We ran HISS on cotunnite-type barium dibromide (structure relaxed with r2SCAN+rVV10) and found that its theoretical least direct gap is 5.80 eV.

When caesium silver indium chloride double perovskite is calculated with HSE06+D3, the theoretical least direct gap is 2.47 eV.

We ran AM05 on monoclinic Tl2Hg3Se4 (C2/c, monoclinic) and found that its theoretical least direct gap is 1.26 eV. Measurements on it find an optical gap of 1.57 eV (at an unstated temperature).

We ran PBE0 on HgCl2 (Pnma) (remark: it relaxed far from the starting structure) and found that its theoretical least direct gap is 5.19 eV. Experimentally, it has a band gap of 4.4 eV.

We ran r2SCANh on orthorhombic Cd4P2I3 (Pbca, orthorhombic) (structure relaxed with r2SCAN+rVV10) and found that its theoretical least direct gap is 2.52 eV.

We ran HSE06 with spin-orbit coupling on tetragonal CsAuBr3 perovskite (structure relaxed with r2SCAN+rVV10) and found that its theoretical least direct gap is 0.78 eV. As measured, it has an optical gap of 1.6 eV (distorted perovskite, optical reflectivity).

We ran B3LYP on tetragonal K2Ce(PO4)2 (I41/amd, tetragonal) and found that its theoretical least direct gap is 3.32 eV. Measurements on K2Ce(PO4)2 (P21/c) find a band gap of 2.46 eV (optical absorption).

When B1 ytterbium monotelluride is calculated with HSE06+D3, the theoretical least direct gap is 1.44 eV.

We ran HSE06 with spin-orbit coupling on marcasite-type ruthenium diantimonide (geometry: r2SCAN) and found that its theoretical least direct gap is 0.91 eV. In experiments on it, the smallest direct gap is 0.79 eV (orthorhombic marcasite-type, single crystal, along c, infrared reflectivity).

When orthorhombic TlTaS3 (Pnma, orthorhombic) (geometry: r2SCAN) is calculated with mTASK, the theoretical least direct gap is 1.15 eV. In the lab, TlTaS3 (Pnma) shows an optical gap of 0.78 eV (at an unstated temperature).

When Mg2Pb (Fm-3m) (on the r2SCAN structure) is calculated with mTASK, the theoretical least direct gap is 1.56 eV.

We ran MS2 on orthorhombic LiBH4 (lithium tetrahydroborate) (Pnma, orthorhombic) and found that its theoretical least direct gap is 7.70 eV.